Simulation summary

SnSi7C8 in Cm, Bi substituting for Si (site 4 of 7), 7.14% Bi by PBEsol+D3(BJ) → calculated max. energy gap near E$_F$ 1.184 eV, calculated electronic gap between occupied and empty levels 0.000 eV
WMoS$_4$ in P-3m1 by PBE+D3(BJ) → calculated max. energy gap near E$_F$ 0.766 eV, calculated electronic gap between occupied and empty levels 0.766 eV [measured: WMoS4 (alloy, P63/mmc): band gap = 1.4 eV (photoluminescence at ambient conditions)]
Sc4InAl2N7 in R3m, O substituting for N (site 6 of 7), 14.3% O by GGA-PBE (remark: doubtful) → calculated max. energy gap near E$_F$ 0.833 eV
Al$_3$InN$_4$ in P-43m by SCAN → calculated max. energy gap near E$_F$ 3.006 eV, calculated electronic gap between occupied and empty levels 3.006 eV
Mg$_3$Zn$_5$S$_8$ in Pm by PBE0 → calculated max. energy gap near E$_F$ 4.303 eV, calculated electronic gap between occupied and empty levels 4.303 eV
CrReO$_4$ in P-43m, point defect N$_{O}$, 12.5% N by HSEsol → calculated max. energy gap near E$_F$ 0.557 eV, calculated electronic gap between occupied and empty levels 0.557 eV, total spin magnetic moment of the cell 9 μ_B, largest on-site spin moment 3.257 μ_B
Ti$_2$Si$_3$C$_5$ in P3m1, point defect Nb$_{Ti}$ (site 1 of 2), 25% Nb by HSE (remark: doubtful: the moment doesn't fit the electron count, so bands are partly filled on this k-mesh) → calculated max. energy gap near E$_F$ 0.626 eV, calculated electronic gap between occupied and empty levels 0.000 eV, total spin magnetic moment of the cell 0.875 μ_B, largest on-site spin moment 0.397 μ_B
Sr$_2$TiO$_4$ in Fmmm, point defect V$_{Sr}^{0}$, under -2% of biaxial strain in the (110) plane (on the ordered crystal's own axes), 35-atom cell by SCAN → calculated max. energy gap near E$_F$ 2.346 eV, calculated electronic gap between occupied and empty levels 0.000 eV [measured: undoped Sr2TiO4 (Ruddlesden-Popper n=1 layered perovskite, tetragonal, I4/mmm): band gap = 3.33 eV (powder, UV-Vis diffuse reflectance)]
zincblende ZnO, point defect N$_{O}$, 6.25% N by HSE (remark: doubtful: the cells may be in different spin or electronic states, so their differences needn't come from the stated change) → calculated max. energy gap near E$_F$ 1.747 eV, calculated electronic gap between occupied and empty levels 0.000 eV, largest on-site spin moment 0.355 μ_B [measured: undoped ZnO (zinc blende, F-43m): band gap = 3.27 eV]
Zn2SSe in P3m1 by HSE06@PBE → calculated max. energy gap near E$_F$ 2.589 eV, calculated electronic gap between occupied and empty levels 2.589 eV
SnBiSbS$_4$, point defect V$_{S}^{0}$ (next to 3 Bi) in a sheet, 28-atom cell by PBE0@PBE (remark: doubtful) → calculated max. energy gap near E$_F$ 1.026 eV
ScIn$_2$AlO$_6$ in R3, point defect Ge$_{In}$ (site 1 of 2), 25% Ge by HSE → calculated max. energy gap near E$_F$ 2.500 eV, calculated electronic gap between occupied and empty levels 0.609 eV, total spin magnetic moment of the cell 0.990 μ_B, largest on-site spin moment 0.357 μ_B